According to GGA-PBEsol, V3HfN4 in P4/mmm, No. 123 has a mean atomic volume of 9.5 Å³ per atom.

According to DFT-LDA, cubic mercury(II) telluride in F-43m, No. 216 has a mean atomic volume of 33.9 Å³ per atom. In the lab, it shows a volume of 34.01 Å³/atom (diffraction).

At the r²SCAN level, Ti2Si3C3Sn2 in R3m, No. 160 shows a mean atomic volume of 15.5 Å³ per atom.

At the PET-OMAD-S (machine-learned potential) level, Ge11Si in Cm (-1% biaxial strain in the (010) plane) shows a mean atomic volume of 22.2 Å³ per atom.

According to PBE+U, Tl2CoGaF7 in Imma has a mean atomic volume of 16.0 Å³ per atom.

At the r2SCAN+rVV10 level, AlIn2NAs2 in P3m1, No. 156 (under 4.5 GPa) shows a mean atomic volume of 20.5 Å³ per atom.

At the MS2 level, cubic zinc(II) sulfide (-0.5% isotropic strain within the (111) plane) shows a mean atomic volume of 19.4 Å³ per atom. In the lab, unstrained ZnS (F-43m) shows a volume of 19.09 Å³/atom (diffraction).

At the MACE-MPA-0 (machine-learned potential) level, wurtzite zinc monoselenide (-0.8% uniaxial deformation along [0001]) shows a mean atomic volume of 23.7 Å³ per atom. Experimentally, unstrained ZnSe (P63mc) has a volume of 22.39 Å³/atom (diffraction).

According to PBE+D3(BJ), SnHf3Se8 in P-3m1, No. 164 (-0.8% isotropic strain within the (0001) plane) has a mean atomic volume of 24.6 Å³ per atom.

At the GGA-PBEsol level, K2NiF4-type distrontium stannate in I4/mmm, No. 139 shows a mean atomic volume of 14.8 Å³ per atom.

According to TPSS, Mg2SSe in P3m1, No. 156 has a mean atomic volume of 24.8 Å³ per atom.

At the GGA-PBEsol level, Ge5SSe2Te2 in P1, No. 1 (40% unlike-species pairs, Cm ordering) shows a mean atomic volume of 23.3 Å³ per atom.

At the r2SCAN+D3(BJ) level, Na2Rb3Br5 in I4/mmm, No. 139 shows a mean atomic volume of 35.3 Å³ per atom.

According to GGA-PBEsol, Ga4NPSb2 in R3m, No. 160 (under 1 GPa) has a mean atomic volume of 21.5 Å³ per atom.

At the r²SCAN level, PdCuNa4F8 in P-1, No. 2 (+1.6% isotropic strain within the (100) plane) shows a mean atomic volume of 12.7 Å³ per atom.

According to MACE-MPA-0 (machine-learned potential), AlIn2P2As in P3m1, No. 156 has a mean atomic volume of 25.4 Å³ per atom.

At the PET-MAD-S 1.6+D3(BJ) (machine-learned potential) level, dirubidium tungstate in C2/m, No. 12 shows a mean atomic volume of 19.9 Å³ per atom. In the lab, Rb2WO4 (C2/m) shows a volume of 20.38 Å³/atom (diffraction).

At the r2SCAN+rVV10 level, Cs2S3 in Cmc21 shows a mean atomic volume of 33.5 Å³ per atom. Experiment gives it a volume of 34.21 Å³/atom (diffraction).

According to PBE+D3(BJ), BiSbTe3 in R3m, No. 160 has a mean atomic volume of 32.5 Å³ per atom.

At the SevenNet-0 (machine-learned potential) level, ZrHfN2 in P4/mmm, No. 123 (-1% uniaxial deformation along [100]) shows a mean atomic volume of 12.0 Å³ per atom.

According to GFN1-xTB (tight binding), SiGe in Cm has a mean atomic volume of 23.1 Å³ per atom.

According to r²SCAN, Zn2Cd4S3Se3 in P3m1, No. 156 has a mean atomic volume of 25.1 Å³ per atom.

According to PET-MAD-S 1.6 (machine-learned potential), CdGeP2 in R3m has a mean atomic volume of 23.2 Å³ per atom. Experiment gives CdGeP2 (I-42d) a volume of 22.15 Å³/atom (diffraction).

At the GGA-PBEsol level, Co2NCl in P3m1, No. 156 shows a mean atomic volume of 12.3 Å³ per atom.

According to PBE+D3(BJ), PtTiS2Se2 in C2/m, No. 12 has a mean atomic volume of 19.5 Å³ per atom.

According to PET-OMat-S (machine-learned potential), Ni6FeMn in P4/mmm, No. 123 (-1.2% isotropic strain within the (001) plane) has a mean atomic volume of 11.0 Å³ per atom.

According to revTPSS, rutile tungsten(IV) oxide in P42/mnm, No. 136 has a mean atomic volume of 11.2 Å³ per atom. Experiment gives WO2 (P21/c) a volume of 11.09 Å³/atom (diffraction).

At the Vashishta (force field) level, ideal β-cristobalite silicon(IV) oxide (+1.2% uniaxial deformation along [001]) shows a mean atomic volume of 17.3 Å³ per atom. Experimentally, unstrained SiO2 (Fd-3m) has a volume of 15.04 Å³/atom (diffraction).

According to r²SCAN, Ca3Ba in Fm-3m, No. 225 has a mean atomic volume of 47.2 Å³ per atom.

According to PET-OMat-S (machine-learned potential), Hg3CdMgS5 in Imm2, No. 44 has a mean atomic volume of 26.0 Å³ per atom.

At the GGA-PBEsol level, Ni2MnCo2Fe5 in P4/mmm, No. 123 (-3% uniaxial deformation along [100]) shows a mean atomic volume of 10.9 Å³ per atom.

At the GGA-PBEsol level, aluminum orthotantalate in Cmc21, No. 36 shows a mean atomic volume of 11.9 Å³ per atom. Experiment gives AlTaO4 (C2/m) a volume of 11.73 Å³/atom (diffraction).